Calculated properties

| Formula | Space group | System | Theory | Remark | Theoretical lowest direct band-gap energy E_dir [eV] | expt. |
|---|---|---|---|---|---|---|
| BiSbSTe2 | Pm | - | PBE0@PBE | - | 1.181 | - |
| trigonal CsRbTiF6(11-20) | P3m1, no. 156 | 6.0 Å thick | DFT-PBEsol | - | 5.030 | - |
| PdPtS2 | - | film, in (100) orientation,, thickness ≈ 9 Å, indexed as {101} in the underlying tetragonal cell | HSE06@PBE | - | 1.143 | - |
| alpha-PbF2 | Pnma | (001) surface, 15.3 Å film | DFT (r2SCAN) | - | 5.112 | bulk PbF2 (CaF2 type, Fm-3m): band gap = 5.0 eV (approximate) |
| hexagonal RbBa2PCl2 | P-6m2, no. 187 | - | PBE0@PBE | - | 2.806 | - |
| corundum-type In2O3(0001) | R-3c, no. 167 | 9.8 Å thick | DFT-PBE | - | 1.367 | bulk In2O3 (cubic bixbyite, Ia-3): optical gap = 3.75 eV |
| rhombohedral BiSbSe2Te | R-3m, no. 166 | freestanding sheet, 1 monolayer | hybrid DFT (HSE06) | - | 1.761 | bulk BiSbSe2Te (alloy, R-3m): band gap = 0.26 eV (5 K, onset of infrared transmittance) |
| cubic SiS2(0 0 1) | Pa-3, no. 205 | 11.4 Å thick | hybrid DFT (HSE06) | doubtful: the cells may differ in a second way, such as a distortion that only some of them made, so their differences needn't come from the stated change | 3.137 | - |
| orthorhombic In2GaSb3(0 1 0) | Imm2, no. 44 | 13.5 Å thick | DFT (LDA) | - | 0.223 | - |
| rhombohedral Zn3S2Se | R3m, no. 160 | - | HSEsol | - | 2.697 | - |
| trigonal Cd3S2Se(11-20) | P3m1, no. 156 | 8.5 Å thick | HSE06@PBE | - | 2.336 | - |
| rhombohedral AlInO3(11-20) | R3c, no. 161 | 5.2 Å thick | DFT (LDA) | - | 1.375 | - |
| monoclinic SbPO4 | P21/m, no. 11 | freestanding sheet, thickness of 2 layers | PBE+D3(BJ) | - | 4.162 | - |
| trigonal HfSSe | P3m1, no. 156 | freestanding sheet, thickness of 5 layers | DFT-PBE | - | 1.516 | - |
| tetragonal Na4SnS4(0 0 1) | P-421c, no. 114 | 13.9 Å thick | DFT (r2SCAN) | - | 2.594 | - |
| tetragonal ordered PbSe0.5Te0.5 | P4mm, no. 99 | - | DFT (r2SCAN) | - | 0.671 | PbSe0.5Te0.5 (alloy, Fm-3m): band gap = 0.3 eV (300 K, optical gap) |